Simulation summary

Compound, Space group, Case, Method, Remark, Result, experiment
MgZnGe2O6, R3, -, LDA, -, V/N 9.7 A^3/atom, -
Ta3Si5Ge8, Pmm2, -, r²SCAN, doubtful: it includes the strain energy of another functional's geometry, E_form 0.47 eV atom⁻¹, -
intermetallic Ni2Co3Al3, P4mm, -, PBE, doubtful: it includes the strain energy of another functional's geometry, E_form -0.21 eV atom⁻¹, -
Mo, Im-3m, -, rev-vdW-DF2, -, V/N 15.8 A^3/atom, volume = 15.59 Å³/atom (diffraction)
GeSi2O6, C2, -, r²SCAN, -, V/N 12.9 A^3/atom, -
KNaTaNbO6, Pmmm, -, PBEsol, -, electron band mass 0.39 mₑ, -
CdSnSb2 (cadmium tin antimonide), R3m, (0001) in-plane biaxial strain of -3%, PBE, -, V/N 35.6 A^3/atom, -
In3Ga2AlN6 (indium gallium aluminum nitride), Cm, uniaxial strain ∥ [001]: -0.5%, SevenNet-0 (machine-learned potential), -, V/N 13.6 A^3/atom, -
B4 MgO, -, keeping the ZnO lattice, PBEsol+U, without LO-TO splitting, highest phonon wavenumber at q = 0 (without LO–TO splitting) 576 cm^-1, "unstrained MgO (rocksalt, Fm-3m): highest zone-centre phonon = 396.5 cm⁻¹ (single crystal, 295 K, infrared reflectance)"
K2GeAs2, Ibam, (001) in-plane biaxial strain of +1%, PBEsol, -, unit cell dimension a 7.012 Å; b-axis length 13.41 Å; length of lattice vector c 6.533 Å; density 3.252 g/cm³; nearest-neighbor distance averaged over all atoms 2.839 Å; minimum distance from K to its nearest neighbors 3.400 Å, "K2GeAs2 (Ibam): a = 7.028, b = 13.292, c = 6.548 Å (diffraction, on the paper's own axes)"
InGa3Al2As6 (indium gallium aluminum arsenide), P3m1, (11-20) in-plane biaxial strain of +1%, r²SCAN, -, unit cell dimension a 4.071 Å; length of lattice vector c 20.26 Å; density 4.763 g/cm³; nearest-neighbor distance averaged over all atoms 2.484 Å; minimum distance from In to its nearest neighbors 2.573 Å; d_max from In to its first coordination shell 2.659 Å, -
Ti, P6/mmm, -0.5% uniaxial strain along [11-20], PET-OMAD-S (machine-learned potential), -, lowest Γ-point phonon frequency excluding acoustic modes (imaginary reported as negative) 107.1 cm^-1, -